Simulation summary

At the GFN1-xTB (tight binding) level, Mo3 S4 Se4 Ta1 in P3m1 (-2% (0001) biaxial strain) (remark: doubtful: it relaxed to a cell whose proportions differ from the given one's by over 8%) shows an atomic volume of 18.0 Å3/atom.
According to PET-OMAD-S (machine-learned potential), N2 Sc1 Y1 in C2 has an atomic volume of 12.7 Å3/atom.
According to DFT-PBEsol, ordered Sn0.5Si0.25Ge0.25O2 in Pmmm has an atomic volume of 10.5 Å3/atom.
At the PET-OMAD-S (machine-learned potential) level, O3 W1 in P-421m (+2.4% (001) biaxial strain) shows an atomic volume of 14.1 Å3/atom. In experiments on unstrained O3 W1 (P21/c), the volume is 13.22 Å³/atom (diffraction).
According to CHGNet 0.3.0 (machine-learned potential), hexagonal FeTe in P63/mmc has an atomic volume of 18.4 Å3/atom. Experiment gives FeTe (P63/mmc) a volume of 17.67 Å³/atom (diffraction).
At the DFT-PBEsol level, Pt1 S1 in P42/mmc (-0.75% (001) biaxial strain) shows an atomic volume of 18.2 Å3/atom. In experiments on unstrained Pt1 S1 (P42/mmc), the volume is 18.36 Å³/atom (diffraction).
At the SevenNet-0 (machine-learned potential) level, BaPb3Al2Bi2O12 in I4mm shows an atomic volume of 13.9 Å3/atom.
At the DFT (r2SCAN) level, Ge2 Ir1 Mo1 in P21 shows an atomic volume of 15.2 Å3/atom.
According to DFT-PBEsol, wurtzite MgSe has an atomic volume of 26.1 Å3/atom.
At the DFT-PBEsol level, Ti2GaC MAX phase shows an atomic volume of 13.4 Å3/atom.
According to MACE-MPA-0 (machine-learned potential), Ir2 Nb1 O8 Ru1 in Cmm2 has an atomic volume of 11.4 Å3/atom.
At the EAM (force field) level, fluorite-type Al2Cu (-3% (001) biaxial strain) shows an atomic volume of 14.7 Å3/atom. Experiment gives unstrained Al2Cu (I4/mcm) a volume of 14.96 Å³/atom (diffraction).